We ran r²SCAN+rVV10 on UY3Cs4Te8 in R-3m, no. 166 and found that its effective density of valence states at 300 K is 1.5e+20 per cm³, its distance to the next valence band of its spin is 0.00 eV and its distance to the valence top of the other spin is 1.30 eV. We ran r2SCAN meta-GGA on Pd3YBa4O12 in R-3m, no. 166 and found that its mean Bader basin volume (Ba) is 23.4 Å³, its mean Bader basin volume (Y) is 11.4 Å³, its mean Bader basin volume (Pd) is 10.4 Å³ and its mean Bader basin volume (O) is 13.2 Å³. We ran r²SCAN shifted to the HSE06 gap on Rb6O5PCl in F-43m, no. 216 and found that its refractive index at long wavelengths is 1.59, its electronic permittivity is 2.54, its refractive index at 589 nm is 1.63, its Abbe number is 18, its onset of direct absorption at 1 per μm is 3.11 eV and its calculated onset above band gap is 0.11 eV. We ran r²SCAN+U on Pb3Mn5V2O16 in P-3m1 and found that its net spin moment (with spin-orbit coupling) is 18.99 μB per formula unit. When VSeBr in C2/m, no. 12 is calculated with r²SCAN+rVV10, the energy above hull is 0.0 meV/atom, the cohesive energy is 4.13 eV/atom and the density is 4.98 g/cm³. When Zn6Pt5 in Immm, no. 71 is calculated with r2SCAN meta-GGA, the elastic constant (C44) is 66.6 GPa, the elastic constant (C55) is 7.8 GPa and the elastic constant (C66) is 71.8 GPa. We ran r²SCAN+rVV10 on C16H20N4O4 in P-1 and found that its volume is 9.0 Å³/atom. Measurements on it find a volume of 9.54 Å³/atom (100 K, diffraction). We ran r2SCAN meta-GGA on RuSbO4 in I4_1md, no. 109 and found that its shear modulus is 102 GPa, its Young's modulus is 266 GPa, its Poisson ratio is 0.31, its density is 7.04 g/cm³, its hydrostatic bulk modulus is 226 GPa and its universal anisotropy index is 2.4.